First-principles data

We ran DFT-LDA on CaCdBr4 (P2/m, #10) (+3% uniaxial strain along [001], other dimensions held) and found that its calculated band gap is 2.65 eV. We ran GGA-PBE on MoCo2 (P6_3/mmc, #194) and found that its calculated band gap is 0.00 eV. When In0.2Ga0.8N (alloy, P63mc) is measured, the band gap is 2.58 eV (film, 51 nm, band-edge photoluminescence peak). When ordered In0.2Ga0.8N (R3m, #160) is calculated with GGA-PBE, the calculated band gap is 0.52 eV. When Mn5FeSn2 (Amm2, #38) (+2.4% biaxial strain in the (010) plane) is calculated with DFT-LDA, the calculated band gap is 0.00 eV. When ordered Ta0.25Nb0.75C (Pmm2, #25) (+1.2% biaxial strain in the (100) plane) is calculated with optB88-vdW, the calculated band gap is 0.00 eV. Measurements on Nb2CAs (P63/mmc) find a band gap of 0 eV (a metal, no gap). We ran DFT-LDA on Nb2CAs MAX phase (P6_3/mmc, #194) and found that its calculated band gap is 0.00 eV. We ran GFN1-xTB (tight binding) on W2S3Se (P-6m2) (P-6m2 order with 15% unlike pairs) and found that its calculated band gap is 1.41 eV. We ran HSE on In4Se3S (P3m1) (P3m1 order with 17% unlike pairs) and found that its calculated band gap is 1.13 eV. We ran GGA-PBEsol on Rh3Co2Al5 (C2/m, #12) and found that its calculated band gap is 0.00 eV. We ran LAK on ordered SnS1.75Se0.25 (P3m1, #156) and found that its calculated band gap is 1.26 eV. When Mg3As2 (cubic, Ia-3) is measured, the band gap is 2.6 eV. We ran DFT-LDA on β-Mg3As2 (P-3m1) and found that its calculated band gap is 0.89 eV. When HfW2TiO8 (P2/m) (-1.2% biaxial strain in the (001) plane) is calculated with GGA-PBEsol, the calculated band gap is 0.00 eV.